[WC] Ir3 Nb2 Ru3 (P-6m2, hexagonal), 1 + 1 superlattice (remark: doubtful: it includes the strain energy of another functional's geometry): formation enthalpy = -0.39 eV per atom
[DFT-HSE06] Ir1 Ru2 Zr3 (P4/mmm, tetragonal): formation enthalpy = -0.90 eV per atom
[DFT-r2SCAN] Ag2 Sb2 Se1 Te1 (Pmc21, orthorhombic), 1 + 1 superlattice: formation enthalpy = -0.09 eV per atom
[DFT-HSE06] dizirconium silicide (P4/nmm, tetragonal): formation enthalpy = -0.73 eV per atom; vs measured: Zr2Si (I4/mcm): formation enthalpy -49.8 kcal/mol, or -0.72 eV/atom (298 K)
[DFT (LDA)] Ta1 V4 Zr1 (F-43m, cubic), 1 + 1 superlattice: formation enthalpy = -0.01 eV per atom
[RPA@r²SCAN] Hf2GaB (R3m): formation enthalpy = -0.41 eV per atom
[RPA@PBEsol] Fe1 Ga1 Mn1 Mo1 (F-43m, cubic) (remark: doubtful: it includes the strain energy of another functional's geometry): formation enthalpy = -0.09 eV per atom
[DFT-HSE06] Cu5 Mo2 Rh1 (Amm2, orthorhombic) (remark: doubtful: it includes the strain energy of another functional's geometry): formation enthalpy = 0.34 eV per atom
[AM05] As1 Nb1 P1 Ta1 (Cm, monoclinic), 1 + 1 superlattice: formation enthalpy = -0.86 eV per atom
[AM05] strontium dioxide (C2/c, monoclinic): formation enthalpy = -2.03 eV per atom; vs measured: SrO2 (I4/mmm): formation enthalpy -633.6 kJ/mol (298 K, Kubaschewski thermochemical tables)
[rVV10] Al4 Co1 Ni1 Pt2 (Pmmm, orthorhombic): formation enthalpy = -0.74 eV per atom
[rev-vdW-DF2] Pt2 Se6 Ti1 (R-3, rhombohedral): formation enthalpy = -0.56 eV per atom